How well do first-principles methods describe rhombohedral AgBiSe2 (R-3m)?

Lattice constant c. Calculations give 19.86 Å with PBE, 19.8 Å with r²SCAN, 19.88 Å with HSE06 and 19.28 Å with PBEsol. Measurements give 19.793 Å (diffraction).

Volume. Calculations give 24.48 Å³/atom with r2SCAN+D4, 24.91 Å³/atom with PET-MAD-S 1.6 (machine-learned potential), 24.9 Å³/atom with HSE06, 24.52 Å³/atom with PBE+D3, 25.25 Å³/atom with PET-OMat-S (machine-learned potential), 24.6 Å³/atom with optB86b-vdW, 23.63 Å³/atom with revPBE+D3(BJ), 25.33 Å³/atom with SevenNet-0 (machine-learned potential), 24.61 Å³/atom with vdW-DF-cx, 23.3 Å³/atom with LDA, 24.85 Å³/atom with r²SCAN, 25.25 Å³/atom with PBE, 23.92 Å³/atom with HSEsol and 23.75 Å³/atom with PBEsol. Experiment gives 24.77 Å³/atom (diffraction).

Lattice constant a. Calculations give 4.198 Å with PBE, 4.169 Å with r²SCAN, 4.133 Å with PBEsol and 4.163 Å with HSE06. Experiment gives 4.165 Å (diffraction).